Calculated properties

Cu4GeSiO8 (I-4); SevenNet-0 (machine-learned potential) (remark: doubtful: it relaxed to a cell whose proportions differ from the given one's by over 8%); lowest optical phonon at the zone centre (negative if imaginary): 53.67 cm⁻¹
In3GaSe3S (P3m1); PBE+D3(BJ); lattice constant a: 3.929 Å; lattice constant c: 16.43 Å; density: 5.166 g/cm³; mean distance to the nearest neighbour: 2.586 Å; shortest distance from In to its first shell of neighbours: 2.549 Å; longest distance from In to its first shell of neighbours: 2.797 Å
In2PI (R3m), at 2 GPa; PBE+D3; hole mass (harmonic mean over directions): 0.383 m_e
HfCrN (Cmmm); PBE; volume: 12.5 Å³ per atom
Zr7P4O8 (P-1, no. 2); PBEsol; mean electron effective mass: 1.09 electron masses
rutile-type CoF2; MACE-MPA-0 (machine-learned potential); volume: 12.4 Å³ per atom [experimental value: volume 11.69 Å³/atom (diffraction)]
GeBiSbSe4, sheet; HSE06@PBE; electron affinity: 4.63 eV
ordered PdSn0.5Ge0.5 (Pmn2_1, no. 31), uniaxial [100] strain of -3%; rVV10 (remark: doubtful); energy relative to the unstrained cell: 2.053 meV/atom
BaPbGe2O6 (P4/mmm, no. 123); MACE-MPA-0 (machine-learned potential) (remark: without LO-TO splitting); highest zone-center phonon frequency: 530 cm⁻¹
Co2FeAl (Cmcm); PBE; net magnetic moment: 1.24 μB per atom [experimental value: Co2FeAl (L2_1 Heusler, partly disordered, Fm-3m): saturation moment per atom 1.323 μB (SQUID magnetometry)]
YIn2AlN4 (Pmm2); HSE06 (remark: doubtful: the step to a band edge, which was taken from another method's bands, may not hold here); calculated smallest direct gap: 1.213 eV
MnFe4Co3 (Pm, no. 6), uniaxial [001] strain of -0.5%; LDA; density of states within about 0.2 eV of the Fermi level: 1.257 states/eV per atom; spin polarisation near the Fermi level: -3.19 %; largest spin moment on one atom: 2.409 μB
ordered Ta0.25Nb0.75As0.5P0.5 (Cm, no. 8), +1% (001) biaxial strain, out-of-plane dimension fixed; PBEsol; mean distance to the nearest neighbour: 2.551 Å; shortest distance from P to its first shell of neighbours: 2.517 Å; longest distance from P to its first shell of neighbours: 2.556 Å
AlGa3N4 (Cm); GLLB-SC; calculated band gap: 4.14 eV [experimental value: Al0.25Ga0.75N (alloy, amorphous): optical gap 4.1 eV (film, from transmission cutoff near 300 nm, UV-visible transmission)]
beta-quartz GeO2; LDA; mean electron effective mass: 0.40 electron masses
LiIn3 (Pm-3m, no. 221); SCAN (remark: doubtful); density of states within about 0.2 eV of the Fermi level: 0.362 states/eV per atom; mean Fermi velocity: 12.53 10⁵ m/s
Y5GaN6 (P-6m2); LDA; hole mass (harmonic mean over directions): 0.325 m_e
CoAgGa2 (Amm2, no. 38); PBE; density: 7.438 g/cm³; mean distance to the nearest neighbour: 2.489 Å; lattice constant a: 3.965 Å; lattice constant b: 2.711 Å; lattice constant c: 12.72 Å; mean distance from the Ga site to its 2 nearest neighbours: 2.424 Å
TlGaBi2 (P4/mmm), -1% biaxial strain in the (001) plane; PBEsol; lattice constant a: 4.665 Å; lattice constant c: 5.051 Å; density: 10.46 g/cm³; mean distance to the nearest neighbour: 3.298 Å; shortest distance from Tl to its first shell of neighbours: 3.298 Å; longest distance from Tl to its first shell of neighbours: 3.438 Å
SrAl2TiO6 (I-42m, no. 121); PBE+U; calculated band gap: 1.70 eV
SnBr4 (P2_1/c, no. 14), 6 GPa; LDA; hole mass (harmonic mean over directions): 0.670 m_e
CoNi2Pd2 (R3m, no. 160); PET-OMat-S (machine-learned potential); volume: 12.8 Å³ per atom
GeBiGaS4 (I-4m2, no. 119), 1 GPa; vdW-DF-cx; density of states within about 0.2 eV of the Fermi level: 0.113 states/eV per atom
Hf2Zr3CN4 (I4mm); PET-OMat-S (machine-learned potential); formation energy: -1.66 eV per atom
AgCu (P4/mmm, no. 123), uniaxial [001] strain of -1.5%; r2SCAN; density of states within about 0.2 eV of the Fermi level: 0.282 states/eV per atom; mean Fermi velocity: 10.52 10⁵ m/s
ordered SrHf0.5Ti0.5O3 (Pmm2, no. 25), uniaxial [100] strain of +0.75%; PBEsol; lattice constant a: 4.041 Å; lattice constant b: 7.920 Å; lattice constant c: 4.050 Å; density: 6.375 g/cm³; mean distance to the nearest neighbour: 2.090 Å; shortest distance from Ti to its first shell of neighbours: 1.838 Å
SrCdO2 (P4/mmm, no. 123); PBEsol; density: 6.181 g/cm³; mean distance to the nearest neighbour: 2.305 Å; lattice constant a: 4.326 Å; lattice constant c: 3.331 Å; mean distance from the Cd site to its 4 nearest neighbours: 2.163 Å
ordered Ga0.5Al0.5As0.5Sb0.5 (R3m, no. 160); LDA; volume: 25.3 Å³ per atom
Sc4GeAlC2 (P-6m2, no. 187); PBEsol; calculated band gap: 0.00 eV
antiperovskite La3InN, +2.4% (001) biaxial strain, out-of-plane dimension fixed; PBEsol; calculated band gap: 0.00 eV
CrPS4, 2D sheet; r²SCAN+rVV10 (remark: doubtful: it includes the strain energy of another functional's geometry); formation energy: -0.63 eV per atom
Ge2SiN4 (I-42d, no. 122), uniaxial [100] strain of +1.5%; MACE-MPA-0+D3(BJ) (machine-learned potential); energy relative to the unstrained cell: 1.430 meV/atom; uniaxial stress, positive in tension: 2.835 GPa